Calculations on boron oxide in R3̄c, #167 with r²SCAN+rVV10 yield an average electron effective mass of 0.68 m_0.
Calculations on antimony in Pm3̄m, #221 (relaxed from Pm-3m) with LDA (remark: doubtful) yield a mean density of states in a window of roughly ±0.4 eV centred on E_F of 0.473 states/eV per atom.
With revTPSS, we obtain for zinc-blende indium antimonide an E_f of -0.03 eV atom⁻¹. Experimentally, it has a formation enthalpy of -30.5 kJ/mol.
With Stillinger-Weber (force field), we obtain for CdZn₂Se₃ in P3m1, #156 a compression modulus of 62 GPa.
With PBE, we obtain for Fe2Ni in I4/mmm (+0.8% biaxial strain in the (001) plane) a net spin moment of 1.91 Bohr magnetons per atom.
With GFN1-xTB (tight binding), we obtain for B₆N₅As in P6̄m2, #187 (remark: doubtful: it relaxed to a cell whose proportions differ from the given one's by over 8%) a c44 of 4.99 GPa and a Poisson's ratio from the Hill-averaged bulk and shear moduli of 0.358.
Calculations on ordered MoS₀.₂₅Te₁.₇₅ in P3m1, #156 (ε_biax = -1.2% in the (0001) plane) with rev-vdW-DF2 yield a strain perpendicular to the (0001) plane of 0.717 %.
Calculations on CuPtS₂ in P3̄m1, #164 with PBEsol yield a mass per unit volume of 8.646 g cm⁻³, an avg. NN distance r_NN of 2.490 Å, a unit cell dimension a of 3.678 Å, a c-axis lattice parameter of 5.291 Å and an average distance from the Cu site to its 8 nearest neighbors of 2.556 Å.